Simulation summary

r2SCAN, Reuss's bound at 300 K run on ErKO₂ [R-3m, No. 166] finished: bulk modulus (Reuss bound) at 300 K calculated with r²SCAN = 87.8 GPa
r2SCAN, Reuss's bound at 300 K run on Heusler Ni₂MgSb finished: bulk modulus (Reuss bound) at 300 K calculated with r²SCAN = 115.2 GPa
r2SCAN, Reuss's bound at 300 K run on VO [Pmmn, No. 59] finished: bulk modulus (Reuss bound) at 300 K calculated with r²SCAN = 177.6 GPa
r2SCAN, Reuss's bound at 300 K run on YMoB₂O₆ [R-3, No. 148] finished: bulk modulus (Reuss bound) at 300 K calculated with r²SCAN = 157.7 GPa
r2SCAN, Reuss's bound at 300 K run on NiLaAsO₆ [P6₃22, No. 182] finished: bulk modulus (Reuss bound) at 300 K calculated with r²SCAN = 160.1 GPa
r2SCAN, Reuss's bound at 300 K run on Ag₂Li₃F₄ [P-3m1, No. 164] finished: bulk modulus (Reuss bound) at 300 K calculated with r²SCAN = 72.4 GPa
r2SCAN, Reuss's bound at 300 K run on CdMg₄S₅ [R-3m, No. 166] finished: bulk modulus (Reuss bound) at 300 K calculated with r²SCAN = 75.4 GPa
r2SCAN, Reuss's bound at 300 K run on Al₃BS₆ [P6₃, No. 173] finished: bulk modulus (Reuss bound) at 300 K calculated with r²SCAN = 31.7 GPa
r2SCAN, Reuss's bound at 300 K run on takedaite (Ca₃B₂O₆) finished: bulk modulus (Reuss bound) at 300 K calculated with r²SCAN = 78.9 GPa
r2SCAN, Reuss's bound at 300 K run on cubic Y2O3 [Ia-3] finished: bulk modulus (Reuss bound) at 300 K calculated with r²SCAN = 144.2 GPa [experiment: bulk modulus = 146 GPa (powder, equation of state)]
r2SCAN, Reuss's bound at 300 K run on Nb₂MgO₄ [Pnnm, No. 58] finished: bulk modulus (Reuss bound) at 300 K calculated with r²SCAN = 166.4 GPa
r2SCAN, Reuss's bound at 300 K run on BeB₂O₄ [P-1, No. 2] finished: bulk modulus (Reuss bound) at 300 K calculated with r²SCAN = 250.0 GPa
r2SCAN+rVV10, Reuss's bound at 300 K run on ZnLi₄P₂ [I2₁2₁2₁, No. 24] finished: bulk modulus (Reuss bound) at 300 K calculated with r²SCAN = 46.5 GPa
r2SCAN, Reuss's bound at 300 K run on SnSc₄S₈ [C2/m, No. 12] finished: bulk modulus (Reuss bound) at 300 K calculated with r²SCAN = 48.4 GPa
r2SCAN, Reuss's bound at 300 K run on TaCoO₄ [P-42₁m, No. 113] finished: bulk modulus (Reuss bound) at 300 K calculated with r²SCAN = 240.6 GPa
r2SCAN, Reuss's bound at 300 K run on PON [I-43m] finished: bulk modulus (Reuss bound) at 300 K calculated with r²SCAN = 14.4 GPa [experiment: PON (cristobalite-type, I-42d): bulk modulus = 83 GPa (298 K, nonhydrostatic compression, Birch-Murnaghan fit spanning a subtle transition at 12-20 GPa, synchrotron X-ray diffraction)]
r2SCAN, Reuss's bound at 300 K run on V₄Ca₄Na₄KO₁₆F [I-4, No. 82] finished: bulk modulus (Reuss bound) at 300 K calculated with r²SCAN = 57.9 GPa
r2SCAN, Reuss's bound at 300 K run on TiPt₂O₆ [P4₂/mnm, No. 136] finished: bulk modulus (Reuss bound) at 300 K calculated with r²SCAN = 246.0 GPa
r2SCAN, Reuss's bound at 300 K run on Re₆Sr₄O₁₉ [P-3m1, No. 164] finished: bulk modulus (Reuss bound) at 300 K calculated with r²SCAN = 147.6 GPa
r2SCAN, Reuss's bound at 300 K run on Be₂La₂SiO₇ [P-42₁m, No. 113] finished: bulk modulus (Reuss bound) at 300 K calculated with r²SCAN = 151.9 GPa
r2SCAN, Reuss's bound at 300 K run on Al₂MgO₄ [R-3, No. 148] finished: bulk modulus (Reuss bound) at 300 K calculated with r²SCAN = 136.4 GPa [experiment: Al2MgO4 (Fd-3m): bulk modulus = 199 GPa (single crystal, 295 K, Brillouin scattering)]
r2SCAN, Reuss's bound at 300 K run on Sn₃ZrO₈ [P2/m, No. 10] finished: bulk modulus (Reuss bound) at 300 K calculated with r²SCAN = 198.2 GPa
r2SCAN, Reuss's bound at 300 K run on Be₅ZnMg₆Si₆O₂₄ [P1, No. 1] finished: bulk modulus (Reuss bound) at 300 K calculated with r²SCAN = 139.2 GPa
r2SCAN, Reuss's bound at 300 K run on TaRhO₄ [I4₁md, No. 109] finished: bulk modulus (Reuss bound) at 300 K calculated with r²SCAN = 242.6 GPa